Computed values

Compound & Symmetry & System & expt. & Method & Remark & Result \\
\hline
BaMnNiP2 & I-4m2, #119 & - & - & DFT-r2SCAN & - & lattice parameter along the a axis 3.771 Å; lattice constant c 12.71 Å; theoretical density 5.751 g/cm^3; mean distance to the closest neighbouring atom 2.445 Å; average distance between Ni and its 4 nearest neighbours 2.222 Å \\
VMn2Ga & Fm-3m, #225 & - & a = 6.095 Å (diffraction) & DFT-r2SCAN & doubtful & lattice parameter along the a axis 6.052 Å; theoretical density 6.908 g/cm^3; mean distance to the closest neighbouring atom 2.621 Å; shortest interatomic distance 2.621 Å \\
InSnTe & - & 2D sheet & - & DFT-r2SCAN & - & lattice parameter along the a axis 4.475 Å; thickness d from the bottommost to the topmost atom 9.225 Å \\
V15W & Cmmm, #65 & Ti-on-vanadium substitution (site 4 of 7), dopant: Ti, 3.33% & - & DFT-r2SCAN & - & lattice parameter along the a axis 6.010 Å; lattice parameter b 8.490 Å; lattice constant c 8.492 Å; average distance from the impurity site to the 8 nearest atoms 2.651 Å; per-atom volume change ΔV/V_0 0.872 % \\
La6Rh4Pd & I-42m & - & - & DFT-r2SCAN & - & lattice parameter along the a axis 5.808 Å; lattice constant c 16.70 Å \\
Ra2LuSbO6 & Fm-3m, #225 & - & - & DFT-PBEsol & - & lattice parameter along the a axis 8.419 Å \\
Ca3Al2O6 & I4/mmm & - & Ca3Al2O6 (Pa-3): density = 3.04 g/cm³ (293 K) & DFT-HSE06 & - & lattice parameter along the a axis 3.653 Å; lattice constant c 18.91 Å; theoretical density 3.554 g/cm^3; mean distance to the closest neighbouring atom 1.957 Å; shortest interatomic distance 1.780 Å \\
CoNi2Zn & I4/mmm, #139 & - & - & DFT-PBEsol & - & lattice parameter along the a axis 3.545 Å; lattice constant c 6.946 Å \\
Sc7Te & Cmcm, #63 & Se-on-Te substitution, sublattice concentration 1/4 & - & DFT-r2SCAN & - & lattice parameter along the a axis 3.610 Å; lattice parameter b 11.54 Å; lattice constant c 18.50 Å; average distance from the impurity site to the 11 nearest atoms 3.076 Å; per-atom volume change ΔV/V_0 -1.234 % \\
Ti2PtNi2 & - & slab cut parallel to the (100) plane, ≈10-Å-thick layer, indices in the ordered crystal's lattice basis & - & DFT-PBEsol & - & lattice parameter along the a axis 2.916 Å; lattice parameter b 6.724 Å; mean distance to the closest neighbouring atom 2.438 Å; thickness d from the bottommost to the topmost atom 8.591 Å \\
Mg6YAg4 & P-6m2 & Ca substituting for Mg (4-fold site), 1 in 18 & - & DFT-r2SCAN & - & lattice parameter along the a axis 8.630 Å; lattice constant c 3.671 Å; average distance from the impurity site to the 4 nearest atoms 2.925 Å; per-atom volume change ΔV/V_0 2.006 % \\
Ta4MoCr & P4/mmm, #123 & - & - & DFT-r2SCAN & - & lattice parameter along the a axis 3.183 Å; lattice constant c 9.755 Å; theoretical density 14.65 g/cm^3; mean distance to the closest neighbouring atom 2.724 Å; shortest interatomic distance 2.697 Å \\
RhAl3 & P42/mnm & - & - & DFT-r2SCAN & - & lattice parameter along the a axis 6.515 Å; lattice constant c 6.368 Å \\
Zr5Si3 & Fmmm, #69 & Ge-on-Si substitution (9-fold site), sublattice concentration 1/12 & - & DFT-r2SCAN & - & lattice parameter along the a axis 9.915 Å; lattice parameter b 9.908 Å; lattice constant c 12.49 Å; average distance from the impurity site to the 9 nearest atoms 2.763 Å; per-atom volume change ΔV/V_0 0.336 % \\
YFeC & P4_2/mmc, #131 & Co-on-Fe substitution, sublattice concentration 1/8 & - & DFT-r2SCAN & doubtful & lattice parameter along the a axis 3.672 Å; lattice constant c 6.975 Å; average distance from the impurity site to the 2 nearest atoms 1.808 Å; per-atom volume change ΔV/V_0 -0.298 % \\
Ta2NbMoSe8 & Imm2, #44 & Br-on-Se substitution (site 4 of 4), sublattice concentration 1/16 & - & r²SCAN+D3(BJ) & - & lattice parameter along the a axis 3.413 Å; lattice parameter b 25.86 Å; lattice constant c 5.926 Å; average distance from the impurity site to the 3 nearest atoms 2.645 Å; per-atom volume change ΔV/V_0 0.096 % \\
HfNi2Si2 & P4/nmm, #129 & Zr-on-Hf substitution, sublattice concentration 1/8 & - & DFT-r2SCAN & - & lattice parameter along the a axis 3.702 Å; lattice constant c 9.718 Å; average distance from the impurity site to the 16 nearest atoms 2.954 Å; per-atom volume change ΔV/V_0 0.191 % \\
Zr3GeO8 & I-42m, #121 & Li-on-Ge substitution, sublattice concentration 1/4 & - & DFT-r2SCAN & - & lattice parameter along the a axis 5.056 Å; lattice constant c 10.38 Å; average distance from the impurity site to the 4 nearest atoms 1.921 Å; per-atom volume change ΔV/V_0 0.522 % \\
HfNAt & - & 2D sheet & - & DFT-r2SCAN & - & lattice parameter along the a axis 3.766 Å; lattice parameter b 4.113 Å; thickness d from the bottommost to the topmost atom 6.400 Å \\
AuAl & P-6m2, #187 & In-on-Al substitution, dopant: In, 5.56% & - & DFT-r2SCAN & - & lattice parameter along the a axis 3.945 Å; lattice constant c 2.798 Å; average distance from the impurity site to the 8 nearest atoms 2.812 Å; per-atom volume change ΔV/V_0 1.301 % \\
CaMn2Bi2 & P-3m1, #164 & Ag-on-Mn substitution, sublattice concentration 1/12 & - & DFT-r2SCAN & - & lattice parameter along the a axis 4.605 Å; lattice constant c 7.669 Å; average distance from the impurity site to the 7 nearest atoms 3.020 Å; per-atom volume change ΔV/V_0 -0.083 % \\
Ni5In3 & Cmmm, #65 & - & - & DFT-r2SCAN & - & lattice parameter along the a axis 6.941 Å; lattice parameter b 8.034 Å; lattice constant c 4.003 Å; theoretical density 9.491 g/cm^3; mean distance to the closest neighbouring atom 2.598 Å; average distance between In and its 12 nearest neighbours 2.730 Å \\
Bi2AsS2 & C2/m, #12 & Sb-on-Bi substitution (3-fold site), dopant: Sb, 8.33% & - & DFT-HSE06 & - & lattice parameter along the a axis 10.95 Å; lattice parameter b 4.051 Å; lattice constant c 12.86 Å; average distance from the impurity site to the 3 nearest atoms 2.617 Å; per-atom volume change ΔV/V_0 -0.177 % \\
Hf2ZrTi2S10 & P3m1, #156 & Bi-on-Ti substitution (site 1 of 2), sublattice concentration 1/6 & - & r²SCAN+rVV10 & - & lattice parameter along the a axis 3.597 Å; lattice constant c 28.99 Å; average distance from the impurity site to the 6 nearest atoms 2.701 Å; per-atom volume change ΔV/V_0 1.836 % \\